Simulation summary

Q: What does MACE-MPA-0 (machine-learned potential) give for cubic Au3In [Pm-3m]?
A: The lowest ω_opt(Γ) (< 0 if imaginary) is 47.36 cm^-1.

Q: What does PBEsol give for monoclinic SrC2N2Se2 [C2/c] (remark: doubtful)?
A: The me* is 1.49 m_e.

Q: What does SevenNet-0 (machine-learned potential) give for δ-WN [P-6m2] (-0.8% uniaxial strain along [1-100])?
A: The E_strained − E_unstrained is 0.666 meV per atom and the applied uniaxial stress (σ > 0 for tension) is -2.584 GPa.

Q: What does LDA give for monoclinic SnSi4CGe4 [Cm] (-0.8% biaxial strain in the (001) plane)?
A: The density of states within about 0.2 eV of the Fermi energy is 0.084 states/eV per atom.

Q: What does LDA give for an atomically thin sheet of ordered InTe0.5Se0.5 (+2% uniaxial strain in its plane, at right angles to a shortest lattice vector)?
A: The calculated Eg^dir is 1.026 eV.

Q: What does EAM (force field) give for Fe2CoNi [R3m]?
A: The lowest ω_opt(Γ) (< 0 if imaginary) is 78.43 cm^-1.

Task: estimate the LDA (VWN) result for Li6ZnO4 [P42/nmc] (+1.5% biaxial strain in the (001) plane).
Answer: calculated band-gap energy 3.41 eV

Q: What does GFN1-xTB (tight binding) give for rhombohedral ordered GaP0.2As0.8 [R3m]?
A: The elastic stiffness c44 is 28.05 GPa, the polycrystalline Poisson's ratio ν (Hill average) is 0.273, the empirical-model Hv is 4.759 GPa, the longitudinal wave velocity of the polycrystalline aggregate is 4.605 km/s, the transverse elastic wave velocity in the polycrystal is 2.572 km/s and the Debye temperature ΘD from the average sound velocity is 296.9 K.

Task: estimate the PBE result for orthorhombic ordered RuGe0.5Si0.5 [Pmn21] (remark: without LO-TO splitting).
Answer: top zone-centre optical mode 379 cm^-1

Q: What does PBE give for orthorhombic W2MoO9 [Cmmm]?
A: The lowest ω_opt(Γ) (< 0 if imaginary) is -414.4 cm^-1.

Task: estimate the HSE06@PBE result for gamma-TeO2 [P212121] (-1.5% biaxial strain in the (001) plane).
Answer: calculated Eg^dir 4.383 eV
Experimentally, unstrained TeO2 (alpha-TeO2 (paratellurite), P41212) has a smallest direct gap of 3.79 eV (powder, diffuse reflectance spectroscopy).

Q: What does rigid-ion Morse (force field) give for rhombohedral ordered Mg0.5Zn0.5O [R-3m] (-1.2% uniaxial strain along [0001])?
A: The cell volume per atom is 9.2 Å^3/atom.

Task: estimate the MACE-MPA-0 (machine-learned potential) result for monoclinic CuScSi2O6 [C2/c].
Answer: cell volume per atom 14.8 Å^3/atom

Q: What does PBEsol give for an atomically thin sheet of ZrTiSn2S8?
A: The electron affinity is 5.77 eV.

Task: estimate the PBE result for monoclinic In3GaP2As2 [Cm] (+2% biaxial strain in the (001) plane).
Answer: cell volume per atom 27.1 Å^3/atom

Task: estimate the PBEsol result for rhombohedral Mg5Zn2O7 [R-3m] (-2.25% uniaxial strain along [11-20], other dimensions held).
Answer: calculated band-gap energy 3.24 eV

Q: What does GFN1-xTB (tight binding) give for B2NP [R3m] (remark: without LO-TO splitting)?
A: The top zone-centre optical mode is 953 cm^-1.

Task: estimate the MACE-MPA-0 (machine-learned potential) result for Mg2GeO4 [P-3m1].
Answer: cell volume per atom 11.4 Å^3/atom
Experiment gives Mg2GeO4 (Fd-3m) a volume of 10.01 Å³/atom (diffraction).

Task: estimate the rSCAN result for orthorhombic Cs2Pb2I3Br3 [Pmm2].
Answer: calculated Eg^dir 1.745 eV
When Cs2Pb2I3Br3 (alloy, Pnma) is measured, the band gap is 2.17 eV (film, 295 K, optical absorption).

Q: What does vdW-DF-cx give for La2ScNb [Pmm2]?
A: The calculated band-gap energy is 0.00 eV.

Q: What does rigid-ion Morse (force field) give for ZrO2 [P42/nmc] (-1% biaxial strain in the (001) plane) (remark: doubtful)?
A: The cell volume per atom is 10.8 Å^3/atom.
Experiment gives unstrained ZrO2 (P42/nmc) a volume of 11.13 Å³/atom (diffraction).

Task: estimate the PBEsol result for orthorhombic Ba2SnTiO6 [Amm2] (-1.5% uniaxial strain along [010]).
Answer: E_strained − E_unstrained 2.353 meV per atom and applied uniaxial stress (σ > 0 for tension) -3.521 GPa

Q: What does PBE give for orthorhombic PtCoTaAs3 [Pmc21]?
A: The net magnetic moment μ is 0.00 μ_B/atom.

Q: What does PBEsol give for Cd2MnZnTe4 [Cm] (+2% uniaxial strain along [100])?
A: The d_max from Mn to its first coordination shell is 2.723 Å and the average strain perpendicular to the loading direction is -0.598 %.